Simulation summary

Q: What does DFT (PBEsol) give for B2 WMo (space group Pm-3m) (started as CsCl type)?
A: The calculated band gap is 0.00 eV.

Q: What does DFT (PBE) give for elpasolite Cs2NaScBr6 (space group Fm-3m, cubic)?
A: The calculated band gap is 3.10 eV.

Task: estimate the DFT-LDA result for InP.
Answer: calculated band gap 0.51 eV
Experimentally, it has a band gap of 1.35 eV (300 K).

Q: What does DFT-LDA give for Ga5AlN6 (space group P31m) (+1.5% biaxial strain in the (0001) plane)?
A: The calculated band gap is 2.18 eV.

Task: estimate the r2SCAN meta-GGA result for hexagonal BaAlBO3F2 (space group P-62c, hexagonal) (+1.5% [0001] uniaxial strain, lateral dimensions fixed).
Answer: calculated band gap 7.09 eV
Experimentally, unstrained BaAlBO3F2 (P-62c) has an optical gap of 7.52 eV (UV absorption edge).

Task: estimate the PBEsol+D3 result for pyrite-type SnO2 (P = 4 GPa).
Answer: calculated band gap 0.62 eV
Experimentally, SnO2 (tetragonal, P42/mnm) at ambient pressure has a band gap of 3.6 eV.

Q: What does revPBE give for monoclinic GeC5Si2 (space group Cm, monoclinic) (+2% strain applied along the [100] axis)?
A: The calculated band gap is 1.22 eV.

Q: What does DFT (PBE) give for tetragonal RuCoPtIr (space group P4mm, tetragonal) (in the RuCoPtNi lattice)?
A: The calculated band gap is 0.00 eV.

Task: estimate the HSE06@PBE result for monoclinic CsRbLi4Cl6 (space group C2/m, monoclinic).
Answer: calculated band gap 6.42 eV

Q: What does DFT (PBEsol) give for tetragonal NaLaTi2O6 (space group I-42m, tetragonal) (shear strain of +1.5% between the [110] and [001] directions) (remark: doubtful: the cells may differ in a second way, such as a distortion that only some of them made, so their differences needn't come from the stated change)?
A: The calculated band gap is 2.09 eV.

Q: What does DFT-LDA give for hexagonal ordered Mo0.5W0.5Te2 (space group P-6m2, hexagonal)?
A: The calculated band gap is 0.73 eV.

Q: What does DFT (PBE) give for orthorhombic PbPdO2 (space group Imma, orthorhombic) (+0.75% strain applied along the [001] axis)?
A: The calculated band gap is 0.00 eV.

Task: estimate the PBEsol+D3(BJ) result for monoclinic ordered In0.25Ga0.75Se (space group Cm, monoclinic).
Answer: calculated band gap 0.63 eV

Task: estimate the HSEsol result for Pb2HfZrO6 (space group P4/mmm).
Answer: calculated band gap 3.42 eV

Q: What does GW (G0W0 from PBE) give for rhombohedral KNbO3 (-2.4% strain applied along the [11-20] axis)?
A: The calculated band gap is 3.21 eV.

Task: estimate the HSE06 hybrid DFT result for PX-phase PbTiO3.
Answer: calculated band gap 3.68 eV

Q: What does GW (G0W0 from PBE) give for cubic BaTiO3 (space group Pm-3m, cubic) (P = 6 GPa)?
A: The calculated band gap is 3.03 eV.
In the lab, BaTiO3 (Pm-3m) at ambient pressure shows a band gap of 3.41 eV (thermal gap from high-temperature equilibrium conductivity (above 600 C), conductivity minimum vs PO2).

Q: What does DFT (PBE) give for Ni4SiGe3 (space group Pm) (+3% biaxial strain in the (100) plane)?
A: The calculated band gap is 0.00 eV.

Task: estimate the DFT-LDA result for an atomically thin sheet of Bi2S3.
Answer: calculated band gap 0.98 eV

Q: What does HSE06@PBE give for MoWSe4 (space group P-3m1) (+2.4% uniaxial strain along [11-20], other dimensions held)?
A: The calculated band gap is 1.19 eV.
When Mo0.5W0.5Se2 (monolayer, P63/mmc) is measured, the optical gap is 1.57 eV (monolayer, 300 K, photoluminescence).

Q: What does HSE06@PBE give for Rb2CaH4 (space group I4/mmm) (-1% biaxial strain in the (110) plane)?
A: The calculated band gap is 4.47 eV.

Q: What does GW (G0W0 from PBE) give for hexagonal Li3Bi (space group P63/mmc, hexagonal) (-2.4% [0001] uniaxial strain, lateral dimensions fixed)?
A: The calculated band gap is 0.86 eV.
Experiment gives unstrained Li3Bi (Fm-3m) a band gap of 0.7 eV (thermal gap).

Task: estimate the HSEsol result for tetragonal SnS2 (space group I-42d, tetragonal).
Answer: calculated band gap 2.56 eV
As measured, SnS2 (P-3m1) has a band gap of 2.14 eV (300 K, optical absorption).

Q: What does DFT-LDA give for orthorhombic Mn5FeSn2 (space group Amm2, orthorhombic)?
A: The calculated band gap is 0.00 eV.